First-principles data

| Formula | Space group | Case | Method | Remark | Result | measured |
|---|---|---|---|---|---|---|
| NbSi | Cmmm | - | DFT (PBEsol) | - | formation energy from the elements -0.41 eV per atom | - |
| monoclinic Ge₂BiO₃ | C2/m, no. 12 | - | MVS | - | D(E) averaged from about 0.4 eV below to about 0.4 eV above E_F 0.181 states/eV per atom | - |
| cubic La₆C₂SnSb | Fm3̄m, no. 225 | - | HSE03 | - | cell volume per atom 28.1 Å³/atom | - |
| rhombohedral Sn₄Au₂Pd | R3̄m, no. 166 | - | SevenNet-l3i5 (machine-learned potential) | - | bulk modulus B 73 GPa | - |
| Cr2Co3 | I4/mmm | at 10 GPa | MEAM (force field) | - | cell volume per atom 10.7 Å³/atom | - |
| Na4AuI2Cl | P-1 | - | hybrid DFT (HSE06) | - | calculated bandgap 2.74 eV | - |
| tetragonal MoS₂ (molybdenum disulfide) | P4₂/mnm, no. 136 | - | DFT (r2SCAN) | - | cell volume per atom 18.5 Å³/atom | MoS2 (R3m): volume = 17.73 Å³/atom (diffraction) |
| orthorhombic Ru₅Ir | Cmmm, no. 65 | P = 3 GPa | DFT (r2SCAN) | - | D(E) averaged from about 0.2 eV below to about 0.2 eV above E_F 0.952 states/eV per atom | - |
| orthorhombic Pt₂Ta₂GeSi | Pmc2₁, no. 26 | at the lattice parameters of Ta₂Ni₂GeSi | DFT (r2SCAN) | - | D(E) averaged from about 0.4 eV below to about 0.4 eV above E_F 0.434 states/eV per atom | - |
| tetragonal NiTa₂Si₂ | P4/mbm, no. 127 | - | DFT (r2SCAN) | - | D(E) averaged from about 0.2 eV below to about 0.2 eV above E_F 0.536 states/eV per atom; G_Hill 104.2 GPa; Young's modulus (Voigt–Reuss–Hill average) 269.7 GPa; elastic modulus C11 317.1 GPa; elastic modulus C12 135.2 GPa; elastic modulus C13 190.8 GPa | - |
| SrCa2Cr3Ni3P6 | F222 | at 3 GPa | DFT (PBEsol) | - | D(E) averaged from about 0.4 eV below to about 0.4 eV above E_F 0.604 states/eV per atom | - |
| orthorhombic Tl₂IrSbO₈ | Cmmm, no. 65 | - | DFT (r2SCAN) | - | D(E) averaged from about 0.4 eV below to about 0.4 eV above E_F 0.124 states/eV per atom; spin polarisation near the Fermi level 31.92 %; highest spin magnetic moment among all atomic sites 1.077 Bohr magnetons | - |
| YSiTe3 | P-31m | - | MACE-MPA-0+D3(BJ) (machine-learned potential) | without LO-TO splitting | highest phonon wavenumber at q = 0 (without LO–TO splitting) 499 cm⁻¹ | - |
| rhombohedral BiKSSe | R3m, no. 160 | R3m ordering, 50% unlike pairs | WC | doubtful: it includes the strain energy of another functional's geometry | configurational energy relative to the ordered R3m structure containing 33% unlike pairs 1.873 meV per atom | - |
| orthorhombic CO₂ (carbon dioxide) | Pbcn, no. 60 | - | DFT (LDA) | - | cell volume per atom 12.6 Å³/atom | CO2 (Pa-3): volume = 14.82 Å³/atom (150 K, diffraction) |
| monoclinic GaAl₃Sr₂Se₈ | Pm, no. 6 | at the lattice parameters of Ba₂Al₃GaSe₈ | vdW-DF-C09 | - | m_h* (harmonic average over directions) 0.732 mₑ | - |
| Hg3Zn3S2Se4 | Cm | - | Stillinger-Weber (force field) | without LO-TO splitting | highest phonon wavenumber at q = 0 (without LO–TO splitting) 402 cm⁻¹ | - |
| orthorhombic CoTaSc₂ | Imm2, no. 44 | - | OFR2 | - | D(E) averaged from about 0.2 eV below to about 0.2 eV above E_F 0.824 states/eV per atom; Fermi-surface average of v_F 2.738 10⁵ m/s | - |
| orthorhombic Sn₂CoCu₄Ag | Pmm2, no. 25 | (010)-plane biaxial strain: +2%, cell clamped out of plane | DFT (PBEsol) | - | calculated bandgap 0.00 eV | - |
| CaMn2O8 | P-3m1 | - | DFT (LDA) | doubtful: it includes the strain energy of another functional's geometry | formation energy from the elements -1.87 eV per atom | - |
| rhombohedral Zn₃Pb₂S₅ | R3m, no. 160 | P = 6 GPa | hybrid DFT (HSE06) | - | calculated min. direct gap 1.560 eV | - |
| monoclinic Au₄PtCr₃ | P2/m, no. 10 | - | DFT (PBEsol) | - | formation energy from the elements 0.11 eV per atom | - |
| tetragonal Al₅Cu₂Ni₂Rh | P4mm, no. 99 | -1% biaxial strain parallel to (001) | SevenNet-l3i5 (machine-learned potential) | - | cell volume per atom 12.8 Å³/atom | - |
| Sc2FeGaC | P4/mmm | - | HISS | - | D(E) averaged from about 0.2 eV below to about 0.2 eV above E_F 0.407 states/eV per atom | - |